[HSE06] Rh5Co(10-10) surface (P-3m1), slab thickness = 4.6 Å (remark: doubtful: it includes the strain energy of another functional's geometry): surface energy = 2.08 J/m2
[HLE17] MgAl2O4 spinel, Cu_Mg, x_Cu = 25% (remark: doubtful: the cells may differ in a second way, such as a distortion that only some of them made, so their differences needn't come from the stated change): theoretical widest gap near the Fermi level = 4.653 eV, theoretical gap between filled and empty levels = 0.214 eV
[PBEsol] Y2BiTe (R-3m): density of states within about 0.4 eV of the Fermi level = 0.425 states/eV per atom
[r²SCAN+D4] RbCl (R3m), Br_Cl (site 2 of 2), 1 of 14 replaced: substitution energy = 0.33 eV
[optB88-vdW] Sc2SbSe(001) surface (Pnma), slab thickness = 13.4 Å: theoretical band gap = 0.00 eV
[r2SCAN] AgIn3As2S2 (P-4m2), neutral V_In (next to 2 As and 2 S), supercell size: 32 atoms: mean outward shift of the defect site's first shell of neighbours = -0.195 Å, largest shift of a host atom = 0.341 Å
[LDA] Sc3Zn7Ga2(100) surface (C2/m), slab thickness = 4.2 Å (remark: doubtful: it includes the strain energy of another functional's geometry): surface energy = 1.58 J/m2
[PET-MAD-S 1.6 (machine-learned potential)] Ta4CN3 (P-6m2): volume = 11.0 Å³/atom
[rVV10] Hf3ZrSe12 (Cm): formation energy = -0.97 eV/atom
[PBEsol] Ag5Al3 (R3m) (remark: doubtful): density of states within about 0.4 eV of the Fermi level = 0.281 states/eV per atom
[HSE06] Ag7Al (Fm-3m), neutral V_Al, supercell size: 32 atoms: density of states within about 0.4 eV of the Fermi level = 0.226 states/eV per atom
[SevenNet-l3i5 (machine-learned potential)] CsAlSe2(001) surface (C2/c), slab thickness = 11.1 Å: surface energy = 0.36 J/m2
[r2SCAN] ZnSnF6 (R-3): lattice constant a = 5.138 Å, lattice constant c = 13.94 Å [experiment: a = 5.216, c = 13.801 Å (powder)]
[revTPSS] Ta2MoN3 (P-6m2), neutral V_Mo, relative to the pure elements, supercell of 24 atoms (remark: doubtful: it includes the strain energy of another functional's geometry): formation energy = 0.93 eV
[HSE06] Pt6ZnSb (P4/mmm), neutral C_i, supercell size: 32 atoms: density of states within about 0.4 eV of the Fermi level = 0.282 states/eV per atom
[r2SCAN] Nb2V3Mo2(0001) surface (R-3m), slab thickness = 6.2 Å: mean distance to the nearest neighbour = 2.629 Å, distance between the film's outermost nuclei = 5.193 Å, shortest distance between two atoms = 2.596 Å